## Ti₂ZrPb₃O₉ in Pmm2
PW91 results
volume: 13.9 Å³/atom

## NbVCP in R3m
PBE results
density: 6.145 g/cm³
mean distance to the nearest neighbour: 2.219 Å
lattice constant a: 3.182 Å
lattice constant c: 17.27 Å
mean distance from the P site to its 6 nearest neighbours: 2.559 Å

## SnTiS₄, ultrathin sheet, biaxial in-plane strain ε = +3%
PBE results
energy relative to the unstrained cell: 15.03 meV/atom
mean in-plane stress, positive in tension: 2.141 N/m

## Hf2ZrTi2N5 in I4/mmm, +0.75% biaxial strain in the (001) plane
PBEsol results
lattice constant a: 3.145 Å
lattice constant c: 21.99 Å
density: 9.376 g/cm³
mean distance to the nearest neighbour: 2.164 Å
shortest distance from N to its first shell of neighbours: 2.130 Å
longest distance from N to its first shell of neighbours: 2.296 Å

## Mg4PbSiO8 in F-43m, +1% biaxial strain in the (111) plane
PBEsol results
remark: doubtful
hole mass (harmonic mean over directions): 3.402 m_e

## GaBCO, sheet
PBEsol results
mean distance to the nearest neighbour: 1.753 Å
height between the outermost atoms: 2.961 Å
lattice constant a: 2.858 Å
mean distance from the Ga site to its 4 nearest neighbours: 1.895 Å

## HfCoNi2Si4 in Pm, -2% uniaxial strain along [100]
PBEsol results
volume: 12.8 Å³/atom

## RhRu₂ in C2/c, +2.4% strain along [001], no Poisson relaxation
PET-OMat-S (machine-learned potential) results
energy relative to the unstrained cell: 11.10 meV/atom
uniaxial stress, positive in tension: 10.60 GPa

## CoWHf in Fmmm, biaxially strained by -1.5% in the (100) plane
PBE results
density of states within about 0.2 eV of the Fermi level: 0.815 states/eV per atom

## Al₂GaScN₄ in P3m1, biaxially strained by -1.5% in the (0001) plane
PET-OMat-S (machine-learned potential) results
volume: 11.6 Å³/atom

## Co₂Fe₃ in I4/mmm, biaxially strained by +0.75% in the (001) plane
PET-OMat-S (machine-learned potential) results
volume: 11.6 Å³/atom

## TeO₃ in R3̄c
GW (G0W0 from PBE) results
calculated band gap: 2.44 eV
measured: band gap = 3.25 eV (VF3-type rhombohedral (phase I, beta-TeO3), powder)

## Ni₈CoFe₂Mn in Pmmm
MACE-MPA-0 (machine-learned potential) results
energy of formation: -0.10 eV/atom

## AlH₃ in R3̄c, +2% uniaxial strain parallel to [0001]
PBEsol results
remark: without LO-TO splitting
top optical phonon: 1917 cm-1

## In₅CdLi₆ in P3m1, biaxially strained by -1.6% in the (0001) plane
PBEsol results
lattice constant a: 4.659 Å
lattice constant c: 11.72 Å
density: 5.486 g/cm³
mean distance to the nearest neighbour: 2.843 Å
shortest distance from Cd to its first shell of neighbours: 2.815 Å
longest distance from Cd to its first shell of neighbours: 2.878 Å

## Al₂Ga₆P₇As in P3m1
LDA results
remark: doubtful
mean electron mass: 0.28 m_e

## α-Si₃N₄, +1.2% uniaxial strain parallel to [0001]
HSE06@PBE results
calculated band gap: 6.24 eV
measured: unstrained Si3N4 (P31c): optical gap = 5.6 eV (powder, diffuse reflectance edge)

## BiLiF₆ in R3̄
r2SCAN results
mean electron mass: 1.23 m_e

## SnZrHfS₆ in P3m1, (0001) plane strained biaxially by +2%, remaining dimensions unchanged
LDA results
hole mass (harmonic mean over directions): 0.612 m_e

## AlTi in P6̄m2
PBE results
density of states within about 0.2 eV of the Fermi level: 1.247 states/eV per atom
mean Fermi velocity: 2.947 10⁵ m/s
largest spin moment on one atom: 0.026 μB

## TiW₄ in R3̄m
LAK results
remark: doubtful: it includes the strain energy of another functional's geometry
energy of formation: -0.04 eV/atom

## Sn₂Pb₃S₅ in C2/m
rSCAN results
remark: doubtful: it includes the strain energy of another functional's geometry
energy of formation: -0.57 eV/atom

## TaNbO5 in Pm, +1.6% biaxial strain in the (001) plane, other dimensions held
PBEsol results
energy relative to the unstrained cell: 11.70 meV/atom
mean in-plane stress, positive in tension: 8.301 GPa

## ZrSiC₂ in R3m, at p = 5 GPa
PBEsol results
hole mass (harmonic mean over directions): 0.854 m_e